First-principles data

Crystal; Method; Calculated lowest direct bandgap [eV]; expt.
NaCl-type CsCl; GW (G₀W₀@PBE); 7.631; CsCl (Pm-3m): band gap = 8.3 eV